Simulation summary

Crystal, Space group, Case, Theory, Result, experiment
tetragonal CoRuSi4, "P4/mmm, #123", -, PET-OMat-S (machine-learned potential), Hill-averaged shear modulus G_H 44.91 GPa; E_VRH 122.9 GPa; elastic stiffness coefficient c11 204.5 GPa; elastic stiffness coefficient c12 103.7 GPa; elastic stiffness coefficient c13 152.1 GPa; elastic stiffness coefficient c33 195.0 GPa, -
trigonal ZnPb2I6, "P3m1, #156", -, SevenNet-l3i5+D3(BJ) (machine-learned potential), Hill-averaged shear modulus G_H 3.77 GPa; E_VRH 10.50 GPa; elastic stiffness coefficient c11 26.33 GPa; elastic stiffness coefficient c12 21.28 GPa; elastic stiffness coefficient c13 8.55 GPa; elastic stiffness coefficient c33 22.53 GPa, -
LiScF4, R-3m, -, SevenNet-0 (machine-learned potential), Hill-averaged shear modulus G_H 25.26 GPa; E_VRH 66.30 GPa; elastic stiffness coefficient c11 131.2 GPa; elastic stiffness coefficient c12 50.81 GPa; elastic stiffness coefficient c13 30.75 GPa; elastic stiffness coefficient c33 72.69 GPa, -
monoclinic Zn2HgCd3S6, "Cm, #8", -, PET-OMat-S (machine-learned potential), Hill-averaged shear modulus G_H 20.61 GPa; E_VRH 55.10 GPa; VRH Poisson's ratio 0.336; polycrystalline longitudinal elastic wave velocity v_l 4.120 km s⁻¹; shear sound speed (polycrystalline) 2.046 km s⁻¹; Debye temperature derived from elastic moduli 236.4 K, -
monoclinic GeHf2N4, "Pm, #6", -, PET-OMat-S (machine-learned potential), Hill-averaged shear modulus G_H 37.46 GPa; E_VRH 101.8 GPa; VRH Poisson's ratio 0.359; polycrystalline longitudinal elastic wave velocity v_l 4.772 km s⁻¹; shear sound speed (polycrystalline) 2.236 km s⁻¹; Debye temperature derived from elastic moduli 301.4 K, -
ScInO3, C2/m, -, MACE-MPA-0 (machine-learned potential), Hill-averaged shear modulus G_H 43.38 GPa; E_VRH 118.2 GPa, -
monoclinic FeNi4Co3, "P2/m, #10", -, EAM (force field), Hill-averaged shear modulus G_H 69.22 GPa; E_VRH 183.0 GPa; VRH Poisson's ratio 0.322; polycrystalline longitudinal elastic wave velocity v_l 5.482 km s⁻¹; shear sound speed (polycrystalline) 2.810 km s⁻¹; Debye temperature derived from elastic moduli 420.5 K, -
Cu, -, -, MACE-MPA-0 (machine-learned potential), Hill-averaged shear modulus G_H 45.75 GPa; E_VRH 122.9 GPa; elastic stiffness coefficient c11 157.6 GPa; elastic stiffness coefficient c12 117.4 GPa; elastic stiffness coefficient c44 78.57 GPa; VRH Poisson's ratio 0.343, "shear modulus = 46 GPa (298 K, annealed), Young's modulus = 130 GPa (fcc, 298 K), C11 = 168 GPa (fcc, single crystal), C12 = 122 GPa, C44 = 75 GPa (from elastic measurements), Poisson's ratio = 0.36 (298 K)"
Ga7AlN6Sb2, Pm, -, MACE-MPA-0 (machine-learned potential), Hill-averaged shear modulus G_H 35.91 GPa; E_VRH 91.83 GPa, -
wurtzite AlAs, -, cell parameters taken from GaAs, DFT-PBEsol, Hill-averaged shear modulus G_H 38.00 GPa; E_VRH 97.62 GPa; elastic stiffness coefficient c11 131.9 GPa; elastic stiffness coefficient c12 53.89 GPa; elastic stiffness coefficient c13 39.21 GPa, "unstrained AlAs (F-43m): shear modulus = 42.4 GPa, Young's modulus = 116 GPa"
rhombohedral GaTlPAs, "R3m, #160", -, PET-OMAD-S (machine-learned potential), Hill-averaged shear modulus G_H 29.86 GPa; E_VRH 76.50 GPa; elastic stiffness coefficient c11 105.0 GPa; elastic stiffness coefficient c12 38.53 GPa; elastic stiffness coefficient c13 29.97 GPa; elastic stiffness coefficient c33 117.1 GPa, -
monoclinic GaGdO3, "C2/m, #12", -, DFT-PBEsol, Hill-averaged shear modulus G_H 53.69 GPa; E_VRH 143.3 GPa; maximum local spin moment 6.786 Bohr magnetons, -